Simulation summary

In the lab, LiGaS2 (Pna21) shows a density of 2.94 g/cm³ (calculated X-ray density). With r2SCAN+rVV10, we obtain for LiGaS2 (space group I-42d) a ρ of 2.97 g/cm³, an energy above the lowest-energy combination of other phases of -97 meV atom⁻¹ and a cohesive energy of 3.89 eV/atom. Calculations on RaBaBi (space group Imm2) with r2SCAN+rVV10 yield a formation energy from the elements of -0.9 eV/atom. Calculations on MgAl2Se2S2 (space group R-3m) with DD-RSH-CAM with spin-orbit coupling yield a calculated DD-RSH-CAM minimum direct gap minus fundamental gap of 0.05 eV. Calculations on NaBiF4 (space group P3) with DFT-r2SCAN yield a formation energy from the elements of -2.8 eV/atom. Calculations on Na2AgBi (space group P63/mmc) with r2SCAN+rVV10 yield a formation energy from the elements of -0.3 eV/atom. With r2SCAN+rVV10, we obtain for CaSbSe2I (space group C2/m) a pressure coefficient of the mean refractive index of 46.37 10⁻³ per GPa, a maximum stress-optic constant C of 55.2 per TPa, a largest longitudinal-mode acousto-optic figure of merit of 142.69 10⁻¹⁵ s³/kg and a highest value of the Brillouin figure n⁷p²/(ρv) of 3094.3 10⁻⁹ m² s/kg. With r2SCAN, of the electrons alone, at long wavelengths, we obtain for SrZrN2 (space group R-3m) a RI of 3.011 and a double refraction of 0.207. With DFT-r2SCAN, we obtain for LiCuHfS3 (space group Cmc21) an electron effective mass in the lightest direction of 0.32 mₑ, a maximum directional electron effective mass of 4.06 mₑ, an electron density-of-states effective mass of 1.71 mₑ, a splitting between the lowest and next conduction bands at the conduction band minimum of 0.21 eV, a closest approach in energy of the next band to the lowest conduction band in the vicinity of the CBM of 0.00 eV and a lowest hole effective mass in any crystal direction of 0.61 mₑ. Calculations on BaAuH3 (space group Pm-3m) with DFT-r2SCAN yield a mean atomic volume of 14 Å³ per atom. With DFT-r2SCAN, we obtain for Cu2SiSe4 (space group I-4) a magnetic moment per atom of 0.0 μB/atom. With DFT-HSE06, we obtain for Mg15H22F8 (space group C2/m) a formation energy from the elements of -1.1 eV/atom. With DFT-HSE06, we obtain for TlAu3Se2 (space group P-3m1) a calculated Eg of 1.2 eV. Calculations on LiBF4 (space group I-4) (wavelength: 532) with crystal optics for second-harmonic generation (r2SCAN's bands, shifted to HSE06's gap) yield a birefringence (λ = 532 nm) of 0.002. With a learned potential, quasi-harmonic to first order, on a structure that the potential relaxed and DFT didn't, we obtain for Ti3W2Ga3H (space group P63/mcm) a coefficient of linear thermal expansion parallel to c at 300 K (machine learning force field) of 13.5 10⁻⁶/K. With DFT-HSE06, we obtain for MoOF4 (space group I4) a calculated Eg of 5.5 eV. Calculations on rhombohedral CsGeBr3 (space group R3m) with r2SCAN+rVV10 yield a shear modulus G of 9.8 GPa and a modulus of elasticity in tension of 23.9 GPa. Calculations on Hf2Ti2Cu3 (space group P6/mmm) with DFT-r2SCAN yield a magnetic moment per atom of 0.0 μB/atom. Calculations on SrPb2F6 (space group P-3m1) with DFT-r2SCAN yield a magnetic moment per atom of 0.0 μB/atom. With DFT-r2SCAN, we obtain for Sr3O2(O2) (space group Cm) a magnetic moment per atom of 0.0 μB/atom. Calculations on SrSnS2 (space group Fd-3m) with DFT-r2SCAN yield a mean atomic volume of 26 Å³ per atom. With optB86b-vdW, we obtain for ScInS2 (space group R-3m) a magnetic moment per atom of 0.0 μB/atom. Experiment gives LiAuSn (P63/mmc) a volume of 19.01 Å³/atom (diffraction). With r2SCAN+rVV10, we obtain for LiAuSn (space group P63/mmc) a mean atomic volume of 19 Å³ per atom. With r2SCAN+rVV10, we obtain for CsCaICl2 (space group I4/mcm) a ρ of 3.51 g/cm³, an energy above the lowest-energy combination of other phases of 36 meV atom⁻¹ and a cohesive energy of 3.80 eV/atom. Experiment gives AgI (wurtzite, P63mc) a band gap of 2.8 eV (300 K). With DFT-HSE06, we obtain for AgI (space group P3m1) a calculated smallest valence-to-conduction band separation at the same k-point of 2.63 eV.